revPBE+D3(BJ) gives Ge2N2O [Cmc21] (-1% biaxial strain in the (010) plane) a calculated E_g (direct) of 3.171 eV. HSE06@PBE gives trigonal Se [P3221] (-2.25% uniaxial strain along [11-20], other dimensions held) a calculated E_g (direct) of 1.623 eV. When unstrained Se (P3221) is measured, the smallest direct gap is 1.95 eV (at an unstated temperature). HSE03 predicts that Pb3SnTi2O9 [P4mm] (-1.5% biaxial strain in the (001) plane) has a calculated E_g (direct) of 3.551 eV. HSE06 hybrid DFT predicts that PbZrBa2O6 [#123] has a calculated E_g (direct) of 2.167 eV. PBE0@PBE predicts that ZnCdSe2 [#160] has a calculated E_g (direct) of 2.276 eV. Experimentally, ZnCdSe2 (alloy, F-43m) has a band gap of 2.1 eV (experimental value quoted from Adachi's 2009 compilation). GLLB-SC predicts that Al2PAs [#115] (+1.5% [100]/[001] shear strain) has a calculated E_g (direct) of 2.450 eV. HSE06@PBE predicts that ZrHf3O8 [#25] (+0.8% equibiaxial strain in (100)) has a calculated E_g (direct) of 6.447 eV. HSE06@PBE gives β-germanium(IV) nitride [#176] (+2.4% equibiaxial strain in (0001)) a calculated E_g (direct) of 2.811 eV. DFT (PBEsol) predicts that rutile nickel difluoride ((001) in-plane biaxial strain of +1.6%, no out-of-plane cell relaxation) has a calculated E_g (direct) of 1.095 eV. Measurements on unstrained NiF2 (P42/mnm) find a band gap of 9.0 eV. HSE06@PBE predicts that cubic tungstic oxide (+2% uniaxial deformation along [001]) has a calculated E_g (direct) of 3.097 eV. As measured, unstrained WO3 (P21/c) has a smallest direct gap of 3.5 eV (direct optical gap, photoelectrochemical). DFT (PBEsol) predicts that copper zinc tin sulfide (Cu2ZnSnS4) [#82] (uniaxially strained by +1.5% along [001], zero transverse strain) (remark: doubtful: the gap is so narrow that the bands may be crossed or inverted) has a calculated E_g (direct) of 0.107 eV. HSE06@PBE predicts that W4S3Se5 [#156] (-1% equibiaxial strain in (0001)) has a calculated E_g (direct) of 1.573 eV. DFT (PBEsol) gives caesium auride (CsAu) [#221] (-2.25% uniaxial deformation along [111]) a calculated E_g (direct) of 1.015 eV. HSE06 hybrid DFT gives Sc2LuAlO6 [R3] a calculated E_g (direct) of 6.368 eV. HSEsol predicts that WCrMg2O8 [#38] has a calculated E_g (direct) of 3.851 eV. HSE06@PBE predicts that Mo2W2S3Se5 [#156] (-2% equibiaxial strain in (0001)) has a calculated E_g (direct) of 2.044 eV. WC gives CaBa4O5 [#139] a calculated E_g (direct) of 2.069 eV. LAK predicts that Zn5CdMg2O8 [#8] (-1% equibiaxial strain in (001)) has a calculated E_g (direct) of 1.518 eV. HSE06 hybrid DFT gives Sc2MgGeO6 [#14] (pressure: 10 GPa) a calculated E_g (direct) of 6.559 eV. DFT (PBE) gives AlScIn2N4 [#6] (at the lattice parameters of In2GaAlN4) a calculated E_g (direct) of 1.259 eV. r2SCAN meta-GGA gives Zn3CdMg2O6 [#47] (+1.6% equibiaxial strain in (001)) a calculated E_g (direct) of 1.844 eV. DFT (PBEsol) predicts that KInBrI [R3m] (at 1.5 GPa) has a calculated E_g (direct) of 2.455 eV. HSE06 hybrid DFT predicts that scandium mononitride (ScN) [#186] (at the lattice parameters of InN) has a calculated E_g (direct) of 4.162 eV. In experiments on unstrained ScN (rock-salt, Fm-3m), the smallest direct gap is 2.1 eV. PBE+SOC predicts that KF [Fm-3m] has a calculated E_g (direct) of 6.236 eV. As measured, KF (Fm-3m) has a band gap of 10.8 eV. DFT (PBEsol) gives Zn2MgTe3 [#156] a calculated E_g (direct) of 1.336 eV. DFT (PBE) predicts that InGa2AlAs4 [Pm] (+2.4% uniaxial strain along [010], other dimensions held) has a calculated E_g (direct) of 0.375 eV. HSE06 hybrid DFT gives Sn2ScTaO6 [Fm-3m] (at 5 GPa) a calculated E_g (direct) of 2.743 eV. PBE0 predicts that InScY2N4 [#139] (+1% equibiaxial strain in (110)) has a calculated E_g (direct) of 1.857 eV. GLLB-SC predicts that cubic perovskite potassium magnesium trifluoride has a calculated E_g (direct) of 12.92 eV. HSE06@PBE predicts that MgBaSe2O7 [#40] has a calculated E_g (direct) of 2.196 eV. HSE06@PBE predicts that GeZrO3 [#38] (at the lattice parameters of GeSnO3) has a calculated E_g (direct) of 4.138 eV. HSE06@PBE gives MgPb2Se2Te [#164] (+1.6% uniaxial deformation along [0001]) a calculated E_g (direct) of 1.289 eV.